First-principles data

With MACE-MPA-0 (machine-learned potential), we obtain for a Ti2IrNiSi2(100) slab (Pmn2_1) (3.7 Å slab) a surface energy of 2.19 J/m2.

With r²SCAN+D3(BJ), we obtain for a B2AlP2As(11-20) slab (P3m1) (7.0 Å slab) an electron affinity of 4.60 eV.

With DFT (LDA), we obtain for a Mg2ZnO3(001) slab (Immm) (13.6 Å slab) an electron affinity of 3.34 eV.

With DFT-r2SCAN, we obtain for the point defect Bi_{W} (site 1 of 2) in a sheet of W2MoS6 (with 25% bismuth) a height between the outermost atoms of 3.150 Å, a mean distance from the doped site to its 6 nearest neighbours of 2.687 Å and a change in area per atom of 9.665 %.

With r²SCAN+D3(BJ), we obtain for a sheet of MoSe2 (P21/m) (3 layers) a work function of 5.36 eV. Experiment gives MoSe2 (hexagonal monolayer, P63/mmc) a work function of 4.35 eV (monolayer, film, 300 K, UPS).

With HSE06@PBE, we obtain for an ultrathin sheet of MoSeTe (P-3m1) (1 layer thick) a calculated band gap of 1.84 eV.

With HSE06@PBE, we obtain for a sheet of SnO (Pmn21) (3 layers) an ionization energy of 5.59 eV. Experimentally, SnO (P4/nmm) has an ionisation energy of 4.65 eV (film, p-type, measured in air, photoelectron spectroscopy in air).

Calculations on a Ti2VC3(001) slab (Immm) (13.5 Å slab) with DFT (LDA) yield a density of states within about 0.2 eV of the Fermi level of 0.372 states/eV per atom.

Calculations on a sheet of 1T-SnSe2 (P-3m1) (2 layers) with PBE+D3(BJ) yield a cleavage energy of 0.37 J/m2.

With DFT-PBEsol, we obtain for an ultrathin sheet of Mo4SeS3Te4 (remark: doubtful) an ionization energy of 5.81 eV.

Calculations on the neutral point defect Vac_{Se} in ordered TiS1.5Se0.5 (P3m1) (supercell of 24 atoms) with PBE+D3(BJ) (remark: doubtful) yield a density of states within about 0.4 eV of the Fermi level of 0.419 states/eV per atom.

With DFT-PBEsol, we obtain for the point defect Na_{Ba} in Ba2H3NO6 (P-62m) (1 in every 4 substituted) (remark: doubtful: a reported test of magnetic order or of stability may not show what is said of it) a lattice constant a of 6.805 Å, a lattice constant c of 3.646 Å, a mean distance from the doped site to its 15 nearest neighbours of 2.786 Å and a change in volume per atom of -6.055 %.

Calculations on Ba2TiSnO6 (Fm-3m) with DFT-r2SCAN yield a calculated band gap of 3.41 eV.

Calculations on CdZnGeS4 (Imma) with RPBE+D3 yield a formation energy of -0.45 eV/atom.

Calculations on an ordered W0.5Mo0.5(010) slab (Cmmm) (9.0 Å slab) with PET-MAD-S 1.6 (machine-learned potential) yield a surface energy of 3.25 J/m2.

Calculations on an ordered GaP0.5As0.5(100) slab (Pmn2_1) (5.9 Å slab) with revPBE+D3 (remark: doubtful: it includes the strain energy of another functional's geometry) yield a surface energy of 0.97 J/m2.

With DFT-PBE, we obtain for ordered Cd0.5Zn0.5Se (P3m1) a calculated band gap of 0.62 eV. When Cd0.5Zn0.5Se (alloy, F-43m) is measured, the band gap is 2.1 eV (experimental value quoted from Adachi's 2009 compilation).

Calculations on a LaNiSi(110) slab (I4_1md) (7.3 Å slab) with DFT (LDA) yield a calculated band gap of 0.00 eV. As measured, bulk LaNiSi (I41md) has a band gap of 0 eV (a metal, no gap).

Calculations on RbNa3Mg4F12 (Im-3m) with DFT-PBE yield a density of 3.134 g/cm³, a mean distance to the nearest neighbour of 2.156 Å, a lattice constant a of 7.980 Å, a mean distance from Rb to its 12 nearest neighbours of 2.869 Å and a mean distance from Na to its 12 nearest neighbours of 2.806 Å.

With PBE+D3(BJ), we obtain for LiO4I (I4_1/a) a calculated band gap of 1.60 eV.

With BLYP, we obtain for a RhPt(11-20) slab (R-3m) (9.7 Å slab) (remark: doubtful: it includes the strain energy of another functional's geometry) a surface energy of 1.53 J/m2.

With DFT (LDA), we obtain for an ordered Si2.5Ge1.5C(100) slab (Imm2) (7.0 Å slab) a work function of 4.69 eV.

With DFT-PBE, we obtain for the (11-20) surface of La2SbBi (R-3m) (6.9 Å film) a work function of 3.47 eV.

With HSE06@PBE, we obtain for 2H-SiC (P63mc) a calculated band gap of 3.19 eV. Experiment gives it a band gap of 3.33 eV (2H, indirect).